We ran PET-OMat-S (machine-learned potential) on NiCoAl5 (R3m) and found that its lowest optical phonon at the zone centre (negative if imaginary) is 59.81 cm⁻¹. When a nanosheet of SiP (isotropic in-plane strain of +2%) is calculated with LAK, the electron affinity is 3.94 eV. We ran DFT (r2SCAN) on GeSc2Se2Te2 (I-4m2) (-2.4% biaxial strain in the (001) plane) and found that its hole mass (harmonic mean over directions) is 0.167 m_e, its energy relative to the unstrained cell is 15.51 meV/atom and its mean in-plane stress, positive in tension is -4.133 GPa. As measured, SnO2 (rutile, P42/mnm) has a band gap of 3.8 eV (powder, UV-vis-NIR diffuse reflectance). We ran GW (G0W0 from PBE) on anatase-type SnO₂ (I4₁/amd) and found that its calculated smallest direct gap is 3.935 eV. When AlB2-type HfB2 (P6/mmm) (+0.8% uniaxial strain along [0001]) is calculated with MACE-MPA-0 (machine-learned potential), the lowest optical phonon at the zone centre (negative if imaginary) is 357.8 cm⁻¹. In experiments on unstrained Fe3PO7 (R3m), the volume is 11.54 Å³/atom (diffraction). We ran PET-OMat-S (machine-learned potential) on grattarolaite (Fe₃PO₇) (-2.25% (0001) biaxial strain) (remark: not the ground state) and found that its volume is 11.9 Å³/atom. When ordered Ta₁.₅Nb₀.₅O₅ (Pm) (-1.2% (001) biaxial strain) is calculated with PBE0@PBE, the calculated smallest direct gap is 5.303 eV. When a nanosheet of MnCl₂ is calculated with hybrid DFT (HSE06), the net moment is 1.67 μB/atom. We ran r2SCAN+rVV10 on La₃Pb₇ (Cmmm) (remark: doubtful: it includes the strain energy of another functional's geometry) and found that its energy of formation is -0.63 eV/atom. When a nanosheet of SnS₂ is calculated with DFT-PBEsol, the electron affinity is 5.24 eV. When PbZnS₂ (R3̄m) is calculated with DFT-PBEsol, the volume is 20.4 Å³/atom. We ran DFT-PBEsol on ordered CsCl₀.₅Br₀.₅ (P4/mmm) (-1.5% (001) biaxial strain) and found that its calculated smallest direct gap is 4.796 eV. When beta-Nb2N (P-31m) (-1.2% biaxial strain in the (0001) plane) is calculated with DFT (LDA), the volume is 12.8 Å³/atom. When Cd3ZnTe4 (P-43m) is calculated with Stillinger-Weber (force field), the bulk modulus is 45 GPa. We ran DFT (LDA) on TaPtS₄ (P2/m) and found that its energy of formation is -0.81 eV/atom. We ran AM05 on MnFePdNi₅ (Amm2) (remark: doubtful: it includes the strain energy of another functional's geometry) and found that its energy of formation is -0.04 eV/atom.